DFT results

When La2HfRh4Ge3 [P-4m2] is calculated with r2SCAN, the V/N is 19.2 Å3/atom.

We ran rSCAN on cubic AlMn4Ti [#216] and found that its V/N is 12.0 Å3/atom.

We ran PBEsol on rhombohedral Ni9ScY2 [#166] (at a pressure of 1.5 GPa) and found that its V/N is 13.3 Å3/atom.

We ran Stillinger-Weber (force field) on Zn3CdHgSeTe4 [Pm] (+3% uniaxial strain along [010]) and found that its V/N is 29.5 Å3/atom.

When cubic UGe3 [#221] is calculated with r2SCAN-L, the V/N is 18.7 Å3/atom. In experiments on it, the volume is 18.60 Å³/atom (diffraction).

When rhombohedral Hg5MgSe6 [#155] is calculated with PBEsol, the V/N is 28.0 Å3/atom.

When trigonal Fe2MgSr3O9 [#164] ((0001) in-plane biaxial strain of -3%) is calculated with r2SCAN, the V/N is 10.8 Å3/atom.

When NbAu5 [Cmmm] (-1% biaxial strain in the (001) plane) is calculated with PBEsol, the V/N is 17.1 Å3/atom.